Simulation summary

SevenNet-l3i5 (machine-learned potential) run on Zr3Pd2Cu (Cmmm) (remark: doubtful: it relaxed to a cell whose proportions differ from the given one's by over 8%) finished: mean atomic volume = 18.5 A^3/atom
DFT (r2SCAN) run on ordered Si0.5Sn0.5 (P3m1) finished: mean atomic volume = 27.2 A^3/atom
MS-PBEl run on BaSr2ZnTe4 (P2/m) finished: mean atomic volume = 38.0 A^3/atom
DFT (LDA) run on SnMn4C2As (P-6m2) (remark: not the ground state) finished: mean atomic volume = 11.1 A^3/atom
DFT (PBEsol) run on Ag3NiRh2 (C2/m) finished: mean atomic volume = 14.5 A^3/atom
hybrid DFT (HSE06) run on Ta6HfP4 (P-6m2) finished: mean atomic volume = 16.0 A^3/atom
EAM (force field) run on CaF2-type Al2Pt, +2% uniaxial strain along [111] finished: mean atomic volume = 16.9 A^3/atom [measured: unstrained Al2Pt (Fm-3m): volume = 17.20 Å³/atom (diffraction)]
DFT (PBEsol) run on Sc4SbTe2Se (I4/mmm) finished: mean atomic volume = 23.4 A^3/atom
r2SCAN+D3(BJ)-ATM run on GaZnAgSe3 (Cm), +1.5% uniaxial strain along [010] finished: mean atomic volume = 24.0 A^3/atom
SevenNet-0 (machine-learned potential) run on RhHgF6 (R-3) finished: mean atomic volume = 14.8 A^3/atom
PET-OMAD-S (machine-learned potential) run on IrTiSi (Pnma), -1% uniaxial strain along [001] finished: mean atomic volume = 14.2 A^3/atom
AM05 run on InAl2As3 (Cc) finished: mean atomic volume = 24.6 A^3/atom
MACE-MPA-0 (machine-learned potential) run on CuPd3Fe (Cmcm) finished: mean atomic volume = 14.2 A^3/atom
DFT (PBEsol) run on ScLu3Ge4 (Cm), +1% biaxial strain in the (010) plane finished: mean atomic volume = 20.3 A^3/atom
DFT (PBEsol) run on Na3BrI2 (Cc), P1 order with 56% unlike pairs finished: mean atomic volume = 40.4 A^3/atom
MACE-MPA-0+D3(BJ) (machine-learned potential) run on Zr2HfS6 (P-31m) finished: mean atomic volume = 21.9 A^3/atom
MACE-MPA-0 (machine-learned potential) run on ordered SrSn0.5Ge0.5P2 (I-4) finished: mean atomic volume = 26.0 A^3/atom
hybrid DFT (HSE06) run on PbHgKCs (Ama2) finished: mean atomic volume = 44.9 A^3/atom
DFT (PBEsol) run on CoV4Nb (F-43m) finished: mean atomic volume = 13.6 A^3/atom
DFT (PBEsol) run on BaSrGa2 (P2/m), P-1 order with 56% unlike pairs (remark: doubtful: the cells may differ in a second way, such as a distortion that only some of them made, so their differences needn't come from the stated change) finished: mean atomic volume = 35.6 A^3/atom
DFT (r2SCAN) run on InRu4Ti (F-43m) finished: mean atomic volume = 15.6 A^3/atom
DFT (LDA) run on NiRu3 (Pmm2) finished: mean atomic volume = 12.5 A^3/atom
PET-OMAD-S (machine-learned potential) run on HfN (P63/mmc), -1.5% uniaxial strain along [0001] finished: mean atomic volume = 11.2 A^3/atom [measured: unstrained HfN (Fm-3m): volume = 11.53 Å³/atom (diffraction)]
DFT (LDA) run on Sn3GePb10 (R3m) finished: mean atomic volume = 37.8 A^3/atom
mBEEF run on FeCo5Al4 (P4/mmm) finished: mean atomic volume = 11.3 A^3/atom
DFT (PBEsol) run on Ni3Pd2CoFe6 (P4mm) finished: mean atomic volume = 11.6 A^3/atom
PET-OMat-S (machine-learned potential) run on V3MgN (Pm-3m) finished: mean atomic volume = 12.9 A^3/atom
PET-OMat-S (machine-learned potential) run on ordered Tl2Cd0.5Hg0.5SiTe4 (P-42m) finished: mean atomic volume = 33.4 A^3/atom
DFT (r2SCAN) run on Zn4FeHf (F-43m) finished: mean atomic volume = 13.9 A^3/atom
DFT (r2SCAN) run on L12 Ni3Sn (Pm-3m) finished: mean atomic volume = 12.6 A^3/atom [measured: volume = 13.03 Å³/atom (diffraction)]
DFT (r2SCAN) run on Ga3Co2Fe (P4/mmm) (remark: doubtful: it relaxed to a cell whose proportions differ from the given one's by over 8%) finished: mean atomic volume = 12.0 A^3/atom
DFT (r2SCAN) run on Ga2AlB2As5 (Cm) finished: mean atomic volume = 18.9 A^3/atom